LDA predicts that La-substituted wurtzite Al0.67Sc0.33N (16.7% cation-site substitution) ((0001) film, εxx = εyy = -3%, single SQS cell (Al24Sc16La8N48)) (remark: not checked against measurements) has a longitudinal sound speed along c at open circuit of 7.56 km/s. r2SCAN+rVV10//rev-vdW-DF2 predicts that the sublimation 1/2 Cu2(C7H12N3)2(s) → CuC7H12N3(g) (C7H12N3 has SMILES C1CN=C2[N-]CCCN2C1) (molecular solid, space group: P21/c, formula units per primitive cell: 2) (remark: the same calculation in rev-vdW-DF2 missed its lab check on differences between like compounds) has a static sublimation energy (no vibrations) of 334.8 kJ/mol and a sublimation enthalpy at 298 K of 328.4 kJ/mol. HISS gives C_i near the SiO2/4H-SiC interface, polar (0001) and (000-1) faces (Si face ((0001)) of 4H-SiC under SiO2, 4.2 Å into the 4H-SiC from interface 1, q = +2: bonded to 1 C + 2 Si, q = -2: bonded to 1 C + 3 Si) (remark: one site in one model; a lower state of another sort isn't counted; its depth differs with its charge; the same calculation in HSE06 missed its lab check) a transition level above valence band of 4H-SiC (0/-1) of 3.16 eV. transition-state theory on ωB97M-V//r2SCAN+rVV10 gives benzoic acid adsorbed on amorphous Si3N4, surface groups: 4.3 NH2/nm² + 4.3 NH/nm² (1.16 nm² supercell, gas pressure 10 Pa) (remark: not checked against measurements; one patch of a glass that a learned potential made; the slab has a lower form) a log10 of the equilibrium fractional coverage by the intact molecule, ignoring reactions (250 °C) of -3.5. HSE predicts that a Br_O center in ordered inverse spinel Zn2SnO4 (P4122) (Wyckoff site 8d, coordinated by 3 Zn and 1 Sn at an average distance of 2.04 Å, chemical potentials fixed at their pure-element values) (remark: not checked against measurements) has a formation energy with Fermi level in mid gap of 2.13 eV, a most stable charge with Fermi level in mid gap of 1 e and a formation energy with Fermi level at valence band top (charge +1) of 0.47 eV. Measurements on CoCl2 (R-3m) find a volume of 21.09 Å³/atom (diffraction). rev-vdW-DF2 predicts that CdCl2-type CoCl2 (R-3m) (remark: open d shells are described poorly without a U) has a volume of 20 Å³/atom. HSE06-D3(BJ)//r2SCAN+rVV10 gives the reaction AsH2* + H* → AsH* + H2(g) (elimination from an adsorbed fragment; the group's H leaves with the other site's H) at the two atoms of one dimer (Ge-AsH2 and Ge-H) on 2×1-reconstructed Si(001), otherwise H-terminated (surface supercell of 2.36 nm²) (remark: not checked against measurements) a reaction energy (to the separated products, at the best site found) of 0.93 eV. ωB97X-D3(BJ) gives gaseous Co(CO)2(NO)⁻ (doublet, anion of: dicarbonyl(nitrosyl)cobalt) a zero-point energy of 0.616 eV, a lowest harmonic wavenumber of 57 cm-1 and a highest harmonic wavenumber of 2026 cm-1.